DFT results

When Pt2SSe (space group No. 115) (-3% [110] uniaxial strain, lateral dimensions fixed) is calculated with SG4 (remark: without LO-TO splitting), the ω_max(Γ) is 453 cm^-1.
We ran DFT-PBEsol on MgCd3Ge2O8 (space group R-3m) (remark: without LO-TO splitting) and found that its ω_max(Γ) is 718 cm^-1.
When LaFe2Ge2 (space group I4/mmm) (+1.6% uniaxial strain along [100]) is calculated with HSEsol (remark: without LO-TO splitting), the ω_max(Γ) is 346 cm^-1.
We ran PET-OMat-S (machine-learned potential) on ScCo2Sn (space group Fm-3m) (at 10 GPa) (remark: without LO-TO splitting) and found that its ω_max(Γ) is 286 cm^-1.
We ran DFT-PBEsol on Sc3SiC (space group No. 221) (remark: without LO-TO splitting) and found that its ω_max(Γ) is 572 cm^-1.
We ran GFN1-xTB (tight binding) on wurtzite SiGe (space group P63mc) (+1.2% shear strain between [11-20] and [0001]) (remark: without LO-TO splitting) and found that its ω_max(Γ) is 333 cm^-1. Experimentally, Si0.5Ge0.5 (diamond-type random alloy, Fd-3m) has a highest zone-centre phonon of 490 cm⁻¹ (film, 300 K, Raman scattering).
When BaSrAuP (space group No. 216) is calculated with DFT (LDA) (remark: without LO-TO splitting), the ω_max(Γ) is 163 cm^-1.
We ran MACE-MPA-0 (machine-learned potential) on MgHfZnGa (space group No. 47) ((010) biaxial strain, ε∥ = +2.25%, ε⊥ = 0) (remark: without LO-TO splitting) and found that its ω_max(Γ) is 232 cm^-1.
We ran DFT-PBEsol on AISe (space group No. 166) (under biaxial strain of +0.75% in the (11-20) plane) (remark: without LO-TO splitting) and found that its ω_max(Γ) is 163 cm^-1. When unstrained AgInSe2 (I-42d) is measured, the highest zone-centre phonon is 219 cm⁻¹ (single crystal, polarised far-infrared reflectivity at room temperature).
We ran DFT-r2SCAN on Cu2ZnSnS4 (space group I-4) (-2.4% biaxial strain in the (001) plane) (remark: without LO-TO splitting) and found that its ω_max(Γ) is 355 cm^-1. Measurements on unstrained Cu2ZnSnS4 (I-4) find a highest zone-centre phonon of 352 cm⁻¹ (single crystal, polarised Raman scattering).
When Cs2Ga2BrCl5 (space group No. 1) (under biaxial strain of +2% in the (001) plane) is calculated with DFT-PBEsol (remark: without LO-TO splitting), the ω_max(Γ) is 355 cm^-1.
We ran DFT-r2SCAN on MgCd2S3 (space group No. 164) (under biaxial strain of +1.5% in the (0001) plane) (remark: without LO-TO splitting) and found that its ω_max(Γ) is 313 cm^-1.